Mo6Fe7 μ phase / GGA-PBEsol (remark: the magnetic order is undecided) / magnetic moment per atom: 0.25 μB/atom
MgV36Rh17C18 (P-6m2) / r²SCAN / cell volume per atom: 11.4 Å³ per atom
LaGe (Cmcm), (041) surface / r²SCAN / E_surf: 0.88 J/m2
Ca2Co2I (P6_3/mmc) / r²SCAN (remark: the magnetic order is undecided) / site magnetic moment (max.): 1.66 μB / spontaneous magnetization: 0.00 T / absolute DOS spin polarization at EF: 0.00 % / energy gain of the FM state over the most stable alternative spin configuration: -1 meV per magnetic atom
ScMgAl2 (P4/mmm), interstitial B / r²SCAN / binding energy of an extra boron atom to the host lattice: -0.91 eV / relaxation volume Ω_rel of an interstitial boron atom: 9.7 Å³ / ΔM_tot of the cell on adding one B atom: 0.00 μB
Zr4InN2 (Cmcm), pH: 7 / a Pourbaix diagram (r²SCAN, with tabulated energies of ions and oxides) / Pourbaix decomposition energy at pH 7 and 1.23 V: 5.93 eV per atom / fraction of non-O, non-H atoms dissolved or released as gas at pH 7 and 1.23 V: 29 % / V(O-containing solid products)/V(parent) at pH 7, E = 1.23 V: 1.8
Pb3TiO5 (P4mm) / r²SCAN / theoretical E_gap: 1.34 eV
La3InO6 (Cmc2_1) / r²SCAN / ε∞: 4.21 / wavenumber of the lowest optical phonon at the Γ point: 57 cm-1 / highest phonon frequency at Γ with the non-analytical term correction: 610 cm-1
Cd15CrSi16N32 (P1) / r²SCAN / incompressibility: 191 GPa
SmTiPt6 (P4/mmm) / r²SCAN / elastic shear modulus: 84 GPa / Young's modulus E: 222 GPa
SrIr4In2Ge4 (310) (I-42m) / r²SCAN (remark: may be polar) / E_surf: 1.40 J/m2
SrNiIr (Imma) / r²SCAN / cell volume per atom: 17.8 Å³ per atom
ilmenite-type ZnTiO3 (R-3) / rev-vdW-DF2 / magnetic moment per atom: 0.00 μB/atom
Ca4MgO5 (I4) / DD-r²SCANH / lowest direct band-to-band transition energy minus band gap in DD-r2SCANH: 0.35 eV
stannite Cu2HgSnSe4 / r²SCAN+rVV10 / magnetic moment per atom: 0.00 μB/atom
ScFeCo2 (01-12) (R-3m) / r²SCAN / E_surf: 2.28 J/m2